Simulation summary

ZnSbP (I212121) | vdW-DF3-opt2 (remark: doubtful: it includes the strain energy of another functional's geometry) | heat of formation -0.02 eV per atom
Ir2PbGe (P-6m2) | r2SCAN+SOC | IrPb–IrGe mixing energy (P63/mmc endmembers as reference) 65.82 meV atom⁻¹
orthorhombic MoRh2 (Cmcm), same cell size and shape as MoPd2 | r2SCAN | electrical resistivity at 300 K 31.4 μΩ·cm
monoclinic ordered In0.5Al0.5Te (C2/m) | PBEsol | average volume per atom 27.3 Å^3/atom
orthorhombic Pd3In (Pmmn) | r2SCAN | calculated band-gap energy 0.00 eV
Hf2SnS2Se4 (P3m1) | r2SCAN+D3(BJ) | lowest zone-centre optic mode frequency (negative when imaginary) 17.40 cm⁻¹
orthorhombic Mg2PtO4 (Cmmm) | PBEsol | average volume per atom 11.1 Å^3/atom
CaNi3In2 (P6/mmm) | HSE06 | calculated band-gap energy 0.00 eV
orthorhombic VZn3 (Cmcm) | PBEsol | average volume per atom 13.7 Å^3/atom [measured: VZn3 (Pm-3m): volume = 14.24 Å³/atom (diffraction)]
cubic Rh7Al (Fm-3m) | HSE06 | heat of formation -0.34 eV per atom
Si3Ge5 (R3m) | vdW-DF-C09 | average volume per atom 22.3 Å^3/atom
monoclinic LiHSe (Cc), uniaxial strain ∥ [001]: +1.6% | HSE06 | calculated band-gap energy 3.88 eV
tetragonal Hf2CuNi3Al2 (P-4m2) | PET-OMat-S (machine-learned potential) | arithmetic mean of the Voigt and Reuss shear moduli 42.63 GPa | Young's modulus (Voigt–Reuss–Hill average) 117.0 GPa | elastic tensor component C11 216.6 GPa | elastic tensor component C12 110.8 GPa | elastic tensor component C13 130.7 GPa | elastic tensor component C33 197.2 GPa
monoclinic ordered In0.5Ga0.5S0.75Se0.25 (Cm), (100) plane strained biaxially by +3%, remaining dimensions unchanged | rVV10 (remark: without LO-TO splitting) | maximum zone-center phonon frequency (no LO-TO splitting) 292 cm⁻¹
orthorhombic ordered In0.5Al0.5P0.75As0.25 (Amm2) | HISS | calculated band-gap energy 2.28 eV
monoclinic ordered Ta0.5Nb1.5GaB (Cm) | HISS | DOS near EF (about ±0.4 eV) 0.265 states/eV per atom | Ta2GaB–Nb2GaB mixing energy (R3m endmembers as reference) 2.017 meV atom⁻¹